r2SCAN50 predicts that monoclinic MgPbSSe [P2/m, No. 10] has a calculated bandgap of 3.10 eV.
HSEsol gives a (001)-oriented monoclinic CaMg3Zn surface [P21/m, No. 11] (7.8 Å thick film) a calculated bandgap of 0.00 eV.
HSE predicts that trigonal Li3AgLu4Te8 [P-3m1, No. 164] has a calculated bandgap of 1.57 eV.
HISS gives orthorhombic CaPbO3 [Pnma, No. 62] a calculated bandgap of 2.20 eV.
GGA-PBEsol predicts that the (001) surface of HfRhSi [Pnma] (11.1 Å film) has a calculated bandgap of 0.00 eV.
LDA gives hexagonal CaAlAsO [P63mc, No. 186] a calculated bandgap of 2.10 eV.
SG4 predicts that a (110)-oriented orthorhombic LaRu2AlO6 surface [Pmn21, No. 31] (8.9 Å thick film) (remark: doubtful: the gap is so narrow that the bands may be crossed or inverted) has a calculated bandgap of 0.05 eV.
r²SCAN gives a slab cut parallel to the (101) plane of NbIr (approx. thickness 9 Å, V instead of the outermost Nb) a calculated bandgap of 0.00 eV.
HSE gives TiSi2C3 [P3m1] a calculated bandgap of 1.97 eV.
HSE predicts that the (0001) surface of Ba4Zn2In [R-3m] (9.3 Å film) has a calculated bandgap of 0.00 eV.
Measurements on In0.6Al0.4P (alloy, P63mc) find a band gap of 2.23 eV (nanostructure, 300 K, photoluminescence). MS0 gives monoclinic ordered In0.6Al0.4P [C2, No. 5] a calculated bandgap of 2.19 eV.
HSE12s gives a (100)-oriented tetragonal YSc2ZrSb2 surface [I4mm, No. 107] (4.2 Å thick film) a calculated bandgap of 0.00 eV.